cubic MgCa<sub>3</sub>O(211) surface [Pm-3m] / r2SCAN / surface energy γ: 0.72 J/m²
MgHgIn4Se8 [R3m] / r2SCAN+rVV10 / shear modulus: 19 GPa / E: 52 GPa
monoclinic Cd<sub>6</sub>Si<sub>2</sub>As<sub>5</sub>Cl<sub>5</sub> [C2] / r2SCAN / net spin moment: 0.00 μB/atom
hexagonal tantalum dioxyfluoride (TaO<sub>2</sub>F) [P6/mmm] / r2SCAN / bulk modulus B<sub>0</sub>: 95 GPa; vs measured: TaO2F (Pm-3m): bulk modulus 36 GPa
trigonal Cd<sub>6</sub>Te<sub>5</sub>S(11-22) surface [P3m1] / r2SCAN+rVV10 / surface energy γ: 0.48 J/m²
La3Pd20Ge6 [Fm-3m] / PBEsol / formation energy per atom: -0.68 eV per atom
rhombohedral Al<sub>8</sub>Pt<sub>4</sub>LiCs [R-3m] / r2SCAN / formation energy per atom: -0.83 eV per atom
tetragonal LaSr<sub>2</sub>Te<sub>3</sub> [I4/mmm] / r2SCAN / formation energy per atom: -1.94 eV per atom
tetragonal Pb<sub>4</sub>Ca<sub>2</sub>SrS<sub>7</sub> [I4/mmm] / HSE06 (remark: or more) / m<sub>h</sub>* in the heaviest direction (HSE06): 50 m_0
rhombohedral Mo<sub>2</sub>W<sub>2</sub>C<sub>3</sub>O<sub>2</sub> [R-3m] / r2SCAN / formation energy per atom: -0.78 eV per atom
monoclinic RuNa<sub>2</sub>O<sub>3</sub> [C2/c], interstitial helium (He<sub>i</sub>) / r2SCAN / total magnetic moment of the cell with one extra He atom relative to the pristine cell: 0.00 μ_B
orthorhombic Al<sub>2</sub>MoTiSi<sub>2</sub> [F222], compare: mixture / RPBE against the same mixture relaxed again / energy above the competing-phase mixture (RPBE): 95 meV atom⁻¹
cubic PtSrTe [P2<sub>1</sub>3] / HSE06 / theoretical E<sub>g</sub>^dir: 0.45 eV / theoretical band gap with SOC: 0.35 eV
tetragonal CuBiPbO<sub>2</sub>Te [P4/nmm], orbitals: Bi Cu O Pb Te / r2SCAN+rVV10 / theoretical difference between the minimum direct gap and the fundamental band gap of the freestanding monolayer: 0.36 eV / single-layer E<sub>vac</sub> − E<sub>VBM</sub> (E<sub>vac</sub> − E<sub>F</sub> for a metal): 2.41 eV / vacuum-level shift from one side of a freestanding layer to the other: 0.00 eV / theoretical band gap increase from bulk to freestanding monolayer: 0.46 eV / total magnetic moment per area of an isolated single layer: 0 μB per nm²
monoclinic Zn<sub>5</sub>Cd<sub>2</sub>Cu<sub>2</sub>GeS<sub>10</sub> [C2] / r2SCAN+rVV10 / density ρ: 4.46 g/cm^3 / energy relative to competing phases: 17 meV atom⁻¹ / cohesion energy: 3.46 eV per atom
tetragonal Ag<sub>2</sub>RbSe<sub>2</sub> [I4/mmm] / r2SCAN / net spin moment: 0.00 μB/atom
hexagonal TiSeS(11-28) surface [P6<sub>3</sub>mc] / r2SCAN+rVV10 / surface energy γ: 0.62 J/m²
Pd3Cu21Ag2Au10 [Pmmm], (010) surface / r2SCAN / surface energy γ: 1.38 J/m²
monoclinic Ir<sub>2</sub>NiCo<sub>3</sub> [Pm] / r2SCAN / bulk modulus B<sub>0</sub>: 253 GPa
wurtzite aluminum antimonide / r2SCAN / cell volume per atom: 29.4 Å³/atom; vs measured: AlSb (F-43m): volume 28.86 Å³/atom (diffraction)
tetragonal ZnAgF<sub>4</sub> [P4<sub>2</sub>/m] / r2SCAN / cell volume per atom: 13.4 Å³/atom
trigonal HfTh<sub>2</sub>Se<sub>6</sub> [P-31m], element: Se / r2SCAN+rVV10 / formation energy of a surface Se vacancy: 4.49 eV
tetragonal MoSc<sub>2</sub>O<sub>6</sub> [P4<sub>2</sub>/mnm] / r2SCAN / bulk modulus B<sub>0</sub>: 196 GPa
tetragonal BeBaTe<sub>2</sub> [I-42d] / r2SCAN+rVV10 / formation energy per atom: -1.16 eV per atom